Simulation summary

N2 Nb1 Zr1 [P4/mmm] (under biaxial strain of -4.5% in the (001) plane, other dimensions fixed) was studied in revPBE, where its electronic density of states near the Fermi level (within about 0.2 eV) equals 0.379 states/eV per atom, its average Fermi velocity equals 9.163 10⁵ m/s, its strain energy per atom equals 118.4 meV/atom and its avg. in-plane stress (+ = tension) equals -41.32 GPa.

Within PBEsol, ordered Hf0.5Zr1.5MoN3 [P-3m1] is found to have an electronic density of states near the Fermi level (within about 0.4 eV) of 0.418 states/eV per atom.

Within revPBE, As1 Ge1 Ru6 [R-3m] is found to have a calculated E_gap of 0.00 eV.

Within PBE, Al1 Ga2 In3 N6 [Cm] (uniaxially strained by +1% along [001], zero transverse strain) is found to have a calculated E_gap of 0.50 eV.

WS3 (tungsten trisulfide) [P4/ncc] was studied in PBEsol, where its average electron effective mass equals 0.39 m0.

ordered Si0.75Sn0.25 [Cm] (fixed Ga3Sn cell) was studied in r2SCAN, where its electronic density of states near the Fermi level (within about 0.2 eV) equals 0.486 states/eV per atom.

Pb3 Y1 [Pm-3m] was studied in PET-OMat-S (machine-learned potential), where its volume per atom equals 29.4 Å^3/atom. In the lab, it shows a volume of 28.05 Å³/atom (diffraction).

ordered In0.5Ga0.25Al0.25As0.5P0.5 [Pmm2] (shear strain of +4.5% between the [100] and [010] directions) was studied in LDA, where its average electron effective mass equals 0.07 m0.

La2 Lu2 O9 Y2 [P3m1] was studied in PBE, where its calculated minimum direct band gap equals 3.748 eV.

Within PET-OMAD-S (machine-learned potential), Ge2 Pd2 Pt1 Ti1 [P2/m] is found to have a G_Hill of 33.19 GPa and a modulus of elasticity (Hill average) of 93.17 GPa.

Within SevenNet-l3i5 (machine-learned potential), ordered Ta0.4Nb0.6N [C2/m] is found to have a volume per atom of 11.1 Å^3/atom.

Within MACE-MPA-0 (machine-learned potential), ordered IrIn1.25Ga0.75 [P-43m] is found to have a G_Hill of 9.84 GPa, a modulus of elasticity (Hill average) of 28.58 GPa, a C11 of 123.9 GPa, a C12 of 87.73 GPa, a C44 of 6.38 GPa and a Hill-averaged Poisson ratio of 0.452.

Within r2SCAN, Ga2NAs [Cm] (+0.5% biaxial strain in the (001) plane) is found to have a distance from gallium to the furthest atom in its first coordination sphere of 2.389 Å and a strain perpendicular to the (001) plane of -0.389 %.

Within PET-MAD-S 1.6 (machine-learned potential), ordered Hf0.6Zr0.4N [R-3m] ((0001)-plane biaxial strain: +1%) is found to have a strain energy per atom of 2.625 meV/atom and an avg. in-plane stress (+ = tension) of 3.547 GPa.

anatase titanium dioxide ((001)-plane biaxial strain: -1%) was studied in LDA (remark: without LO-TO splitting), where its highest-frequency Γ mode without LO–TO splitting equals 669 cm-1. Measurements on unstrained TiO2 (anatase, I41/amd) find a highest zone-centre phonon of 639 cm⁻¹ (powder, Raman).

Li2S (lithium sulfide) [Fm-3m] was studied in PBE+D3(BJ) (remark: without LO-TO splitting), where its highest-frequency Γ mode without LO–TO splitting equals 407 cm-1. Experiment gives Li2S (Fm-3m) a highest zone-centre phonon of 373 cm⁻¹ (powder, Raman spectroscopy).

ordered Zn0.5Cd0.5Ni2O4 [F-43m] was studied in LDA, where its calculated E_gap equals 0.00 eV.

Co1 Mn1 Y1 [Imma] was studied in PBEsol, where its magnetic moment equals 0.82 μ_B/atom.

A nanosheet of PbSe (lead selenide) (fixed SnSe cell) was studied in HSE06, where its E_vac − E_CBM equals 2.83 eV.

AuBiSe2 [P3m1] (at 4 GPa) was studied in PBEsol, where its volume per atom equals 25.5 Å^3/atom.

wurtzite ZnS [P63mc] (+3.6% shear strain between [11-20] and [1-100]) was studied in Stillinger-Weber (force field) (remark: without LO-TO splitting), where its highest-frequency Γ mode without LO–TO splitting equals 473 cm-1. When unstrained ZnS (F-43m) is measured, the highest zone-centre phonon is 276.9 cm⁻¹ (inelastic neutron scattering at room temperature).

Within LDA, Ni1 Sb1 Se3 [C2/m] (at a pressure of 4.5 GPa) is found to have a volume per atom of 19.9 Å^3/atom.

Within r2SCAN, C1 F1 K1 O3 Sr1 [P-6m2] (uniaxially strained by +1.5% along [0001], zero transverse strain) is found to have a strain energy per atom of 1.148 meV/atom and a uniaxial stress (tension positive) of 1.494 GPa.

Within PBE+D3(BJ), S2 Se4 Sn3 [C2/m] (44% unlike-species pairs, C2/m ordering) is found to have a total energy minus that of the C2/m configuration in which 56% of pairs are unlike of -0.630 meV/atom.

Within PBEsol, Pt2Fe3 [Immm] is found to have a magnetic moment of 1.84 μ_B/atom.

B6 Fe4 La3 Os4 [Fmm2] was studied in SevenNet-0 (machine-learned potential), where its G_Hill equals 56.92 GPa, its modulus of elasticity (Hill average) equals 156.0 GPa, its Hill-averaged Poisson ratio equals 0.370, its longitudinal wave velocity of the polycrystalline aggregate equals 5.068 km s⁻¹, its polycrystalline shear wave velocity equals 2.301 km s⁻¹ and its elastic-constant Debye temperature TD equals 325.9 K.

A sheet of HfZrSn2Te8 was studied in PBEsol, where its electronic density of states near the Fermi level (within about 0.2 eV) equals 0.388 states/eV per atom.

Re1 S2 Se2 Ta1 [P-6m2] was studied in LDA, where its electronic density of states near the Fermi level (within about 0.2 eV) equals 0.741 states/eV per atom.

C1 Cr1 N1 Ti1 [Pmmm] was studied in MACE-MPA-0 (machine-learned potential), where its bulk elastic modulus equals 204 GPa.

Within LDA, Al2 B1 In1 Sb4 [P3m1] is found to have a volume per atom of 26.9 Å^3/atom.

Within r²SCAN+SOC, elpasolite CLLC (at a pressure of 1.5 GPa) is found to have a volume per atom of 29.1 Å^3/atom.

Within revTPSS, Ni4AlSi [P-6m2] is found to have an electronic density of states near the Fermi level (within about 0.2 eV) of 0.542 states/eV per atom.